DFT results

In experiments on Sr3Fe2O4Cl2 (I4/mmm), the ordered moment is 2.82 μB (for Fe). According to DFT-PBEsol, Sr3Fe2O4Cl2 in I4/mmm, no. 139 has a C13 of 40.95 GPa, a C33 of 69.90 GPa, a C44 of 38.88 GPa, a maximum local spin moment of 2.815 μ_B, a Voigt-Reuss-Hill Poisson ratio ν_VRH of 0.235 and a polycrystalline longitudinal elastic wave velocity vl of 5.101 km/s.
At the DFT (LDA) level, SrCaSSe in R3m shows a formation enthalpy of -2.3 eV atom⁻¹.
At the SG4 level, Cd3Be2Se5 in Imm2 (remark: without LO-TO splitting) shows a highest Γ-point phonon frequency of 504 cm⁻¹.
According to DFT-PBEsol, Li12As2BiP in Imm2 (-2.4% uniaxial strain along [010]) has an electron effective mass m* of 0.27 m₀.
According to r2SCAN+rVV10, Nb2CoAl4 in Cm, no. 8 has a calculated bandgap energy of 0.0 eV.
According to rev-vdW-DF2, Se3Te2 in Cc (+2.4% biaxial strain in the (001) plane) has a longest Se–neighbour distance in the first coordination sphere of 2.640 angstrom and an εzz (z normal to the (001) plane) of -0.887 %.
At the hybrid DFT (HSE06) level, CsGeO6Cl in P312, no. 149 (+0.8% uniaxial strain along [11-20]) shows a cell volume per atom of 15 Å³/atom.
According to r2SCAN+rVV10, LiYRhSb in F-43m, no. 216 has a harmonic average of the effective mass of holes over crystal directions of 0.269 m₀.
At the MACE-MPA-0 (machine-learned potential) level, Nb5Pb in Cmmm, no. 65 (-0.5% biaxial strain in the (010) plane) shows an energy difference ΔE with respect to the unstrained lattice of 0.752 meV per atom and an avg. in-plane stress (+ = tension) of -1.270 GPa.
According to MACE-MPA-0 (machine-learned potential), NaBa2O6Cl in Fm-3m (remark: without LO-TO splitting) has a highest Γ-point phonon frequency of 528 cm⁻¹.
When MoCl3 (C2/c) is measured, the volume is 22.32 Å³/atom (diffraction). According to DFT (LDA), molybdenum trichloride (MoCl3) in Pm-3m, no. 221 has a cell volume per atom of 26 Å³/atom.
According to DFT (r2SCAN), Pt6Cu8SnPb in P-1, no. 2 (-1% biaxial strain in the (001) plane) has a mean density of states in a window of roughly ±0.4 eV centred on EF of 0.319 states/eV per atom, an energy difference ΔE with respect to the unstrained lattice of 2.026 meV per atom and an avg. in-plane stress (+ = tension) of -2.260 GPa.